Simulation summary

Compound	Space group	System	Functional	Electron affinity [eV]	experiment
AgHg2BSe4	I-4	(100) surface, 8.6 Å film	r2SCAN+D4	4.24	-
(010) monoclinic Cd₂HgSe₂Te surface	Cm, #8	11.0 Å thick layer	DFT-r2SCAN	4.38	-
(100) orthorhombic CdZn₃S₄ surface	Pmn2₁, #31	9.6 Å thick layer	DFT-r2SCAN	3.59	-
hexagonal strontium telluride (SrTe)	P6₃/mmc, #194	(101̄0)-oriented surface, 15.9 Å thick layer	PBEsol+D3(BJ)	3.35	SrTe (Fm-3m): electron affinity 2.4 eV (temperature dependence of conductivity and thermionic emission)
kermesite (antimony oxysulfide)	P1̄, #2	two-dimensional crystal, layer count 2	HSE06+D3(BJ)	3.39	-
(110) monoclinic In₂MnZr₂Se₆ surface	C2/m, #12	10.9 Å thick layer	HLE16	5.43	-
arsenic trioxide (As₂O₃)	-	two-dimensional crystal	DFT (LDA)	2.51	-
(112̄0) trigonal La₂LuScO₆ surface	P3m1, #156	7.4 Å thick layer	DFT-HSE06	0.95	-